Calculated properties

Formula; Symmetry; Case; Functional; Remark; Volume [Å³/atom]; experiment
tetragonal La2ScO2; I4/mmm, No. 139; -; DFT-PBEsol; -; 26; -
orthorhombic Au2TeS; Cmc21, No. 36; -; DFT-r2SCAN; doubtful: it relaxed to a cell whose proportions differ from the given one's by over 8%; 25; -
monoclinic Cd2SnGeP2Sb2; C2, No. 5; -; vdW-DF-C09; -; 29; -
CdZnSnO4; Pmma; -3% uniaxial strain along [001]; MACE-MPA-0 (machine-learned potential); -; 13; -
rhombohedral HfTi3WC5; R3m, No. 160; -; PET-OMat-S (machine-learned potential); -; 11; -
tetragonal elemental tin; P43212, No. 96; -; SCAN+rVV10; -; 30; Sn (I41/amd): volume 27.06 Å³/atom (298 K, diffraction)
monoclinic Hf3CoBi; P21/m, No. 11; -; SG4; -; 20; -
monoclinic Sn4Si7C; Pm, No. 6; +1% biaxial strain parallel to (010); DFT-PBEsol; -; 22; -
orthorhombic In5PAs3Sb; Imm2, No. 44; -; PET-OMAD-S (machine-learned potential); -; 29; -
VW7; P4/mmm; -; DFT-r2SCAN; -; 16; -
rhombohedral KIrS2; R-3m, No. 166; -; DFT-HSE06; -; 20; -
orthorhombic Zr2Fe2Ir4CoNi3Ga4; Fmm2, No. 42; -; PET-OMat-S (machine-learned potential); -; 14; -
tetragonal CuCa2GaTe4; I-42m, No. 121; -; MACE-MPA-0 (machine-learned potential); -; 36; -
orthorhombic HfNi3; Pmmn, No. 59; -; DFT-r2SCAN; -; 13; -
monoclinic Ba3Sr3Ir3Al2Ga; Cm, No. 8; uniaxially strained by +1.6% along [010]; DFT-r2SCAN; -; 35; -
trigonal RhAgCuAl5; P3m1, No. 156; -; OFR2; -; 15; -
tetragonal YBa2Ag3O6; P4/mmm, No. 123; pressurized to 4 GPa; DFT-r2SCAN; -; 16; -
cubic LiMg2La; Fm-3m, No. 225; -; DFT-r2SCAN; -; 27; -
hexagonal Ni3Sb; P63/mmc, No. 194; -; r²SCAN+rVV10; -; 12; Ni3Sb (Pmmn): volume 13.02 Å³/atom (diffraction)
orthorhombic Ir5Au; Cmmm, No. 65; -1% biaxial strain parallel to (100); DFT-PBEsol; -; 14; -
Ag2InGaS4; I-42m; -; DFT-PBEsol; -; 22; -
Pu; Fm-3m; -; OFR2; not the ground state; 21; Pu (P21/m): volume 20.04 Å³/atom (diffraction)
ScTaO4; P21; -; DFT-PBEsol; -; 11; -
Sc2C; P-3m1; -; r²SCAN+rVV10; -; 18; -
cubic RbKNaCuF6; F-43m, No. 216; -; DFT-r2SCAN; -; 14; -
B2 RuGa; -; -; DFT-PBEsol; -; 13; volume 13.64 Å³/atom (diffraction)
rhombohedral LaNi12B6; R-3m, No. 166; -; DFT-HSE06; -; 10; LaNi12B6 (Cmc21): volume 10.37 Å³/atom (diffraction)
orthorhombic PdAu2; Cmcm, No. 63; -; DFT-PBEsol; -; 16; -
trigonal TiMoSi2C4; P3m1, No. 156; -; DFT-PBEsol; -; 12; -
cubic C4H12Br4FeAs; F-43m, No. 216; -; rVV10; -; 15; -
monoclinic Sn2Pb2SeTe3; C2/m, No. 12; -; DFT-PBEsol; -; 31; -
tetragonal Al5N2P2Sb; I-4m2, No. 119; -; DFT-PBEsol; -; 17; -